| Crystal | Symmetry | Case | experiment | Functional | Remark | Maximum zone-center phonon frequency (no LO-TO splitting) [cm-1] |
|---|---|---|---|---|---|---|
| Ti₂RuZn | P4/mmm | - | - | PET-OMat-S (machine-learned potential) | without LO-TO splitting | 297 |
| InZn₂Sn | Fm3̄m | - | - | PET-OMAD-S (machine-learned potential) | without LO-TO splitting | 101 |
| PbO2 | I41/amd | -1.5% biaxial strain in the (100) plane | unstrained PbO2 (P42/mnm): highest zone-centre phonon = 653 cm⁻¹ (Raman) | r2SCAN | without LO-TO splitting | 666 |
| Ga₂SeS | P3m1 | +1% [11̄00] uniaxial strain | unstrained GaSe0.5S0.5 (alloy, layered hexagonal, P63/mmc): highest zone-centre phonon = 340 cm⁻¹ (Raman spectroscopy) | HSE06+D3(BJ) | without LO-TO splitting | 351 |
| CaZnSSe | P4̄m2 | - | - | PBEsol | without LO-TO splitting | 331 |
| WTiSe₃Te | P3m1 | - | - | r2SCAN+D3(BJ) | without LO-TO splitting | 338 |
| CaIrSn | P4/nmm | under 3 GPa | - | r2SCAN | without LO-TO splitting | 223 |
| MgTiCuZn | F4̄3m | under 10 GPa | - | HSE06 | without LO-TO splitting | 324 |
| AgLa | Pm3̄m | - | - | PBEsol | without LO-TO splitting | 103 |
| AgCuAl2 | Pmm2 | - | - | PET-OMAD-S (machine-learned potential) | without LO-TO splitting | 290 |
| NbAl₇ | Fm3̄m | - | - | PET-OMat-S (machine-learned potential) | without LO-TO splitting | 337 |
| Sr₃Ga₂SnGe | Imm2 | - | - | PBEsol | without LO-TO splitting | 251 |